Calculated properties

At the PBEsol level, In7Te10 in R32 (+1.5% biaxial strain in the (0001) plane) shows an average volume per atom of 36.2 Å^3/atom. Measurements on unstrained In7Te10 (R32) find a volume of 35.52 Å³/atom (diffraction).
At the r2SCAN level, GaIn4As2Sb3 in I-4m2 (+2% uniaxial strain along [100]) shows an average volume per atom of 31.5 Å^3/atom.
At the r2SCAN level, B₆AlSb₆As in R3m (at a pressure of 2 GPa) shows an average volume per atom of 18.5 Å^3/atom.
According to MACE-MPA-0 (machine-learned potential), Nb5B6 in Cmmm (+1% biaxial strain in the (001) plane) has an average volume per atom of 11.1 Å^3/atom.
At the AM05 level, Ge₂HgS₂Te in P3̄m1 (at a pressure of 4.5 GPa) shows an average volume per atom of 20.7 Å^3/atom.
According to PET-MAD-S 1.6+D3(BJ) (machine-learned potential), Rn in Im-3m has an average volume per atom of 69.5 Å^3/atom.
At the rSCAN level, Al6NP4As in P3m1 (at 6 GPa) shows an average volume per atom of 18.0 Å^3/atom.
At the rev-vdW-DF2 level, Sn3S4Te2 in P-3m1 shows an average volume per atom of 25.8 Å^3/atom.
According to r2SCAN, Sr₂TaNO₃ in Immm (at a pressure of 6 GPa) has an average volume per atom of 14.2 Å^3/atom.
At the r2SCAN level, EuZnIn in Imm2 (+1.6% (001) biaxial strain) shows an average volume per atom of 25.6 Å^3/atom.
At the rev-vdW-DF2 level, AlB2-type NbB2 in P6/mmm shows an average volume per atom of 9.3 Å^3/atom.
At the PET-OMat-S (machine-learned potential) level, CrRePt₆ in P4/mmm shows an average volume per atom of 15.3 Å^3/atom.
According to SG4, CuAg6Bi2 in P-62m has an average volume per atom of 19.4 Å^3/atom.
At the PBEsol level, NaSbO₃ in Cmcm shows an average volume per atom of 11.6 Å^3/atom. In experiments on NaSbO3 (R-3), the volume is 12.92 Å³/atom (diffraction).
At the r2SCAN level, Fe₃CoN₄ in P4̄3m (+1% (001) biaxial strain) shows an average volume per atom of 9.4 Å^3/atom.
According to PET-OMat-S (machine-learned potential), LuCoGa5 in P4/mmm has an average volume per atom of 17.0 Å^3/atom.
At the MACE-MPA-0 (machine-learned potential) level, Ta₇Co₆ mu phase shows an average volume per atom of 14.4 Å^3/atom.
At the PBEsol level, Nb₁₁Ta in Cmmm shows an average volume per atom of 17.5 Å^3/atom.
According to r2SCAN+D3(BJ)-ATM, C₄H₆Se₂ in P2₁/c has an average volume per atom of 12.9 Å^3/atom.
According to EAM (force field), face-centered cubic Pt has an average volume per atom of 15.1 Å^3/atom. In experiments on Pt (Fm-3m), the volume is 15.09 Å³/atom (diffraction).
According to MACE-MPA-0 (machine-learned potential), Mo₅Cr in C2/m has an average volume per atom of 15.1 Å^3/atom.
According to SevenNet-l3i5 (machine-learned potential), Zn₄NiMnGa₂ in P4/mmm (remark: not the ground state) has an average volume per atom of 14.4 Å^3/atom.
According to HSE06, HgMg4S5 in I-4 (+1.5% uniaxial strain along [110]) has an average volume per atom of 23.3 Å^3/atom.
According to PET-OMat-S (machine-learned potential), Co₄Pd₄Pt₅ in I4/m has an average volume per atom of 14.3 Å^3/atom.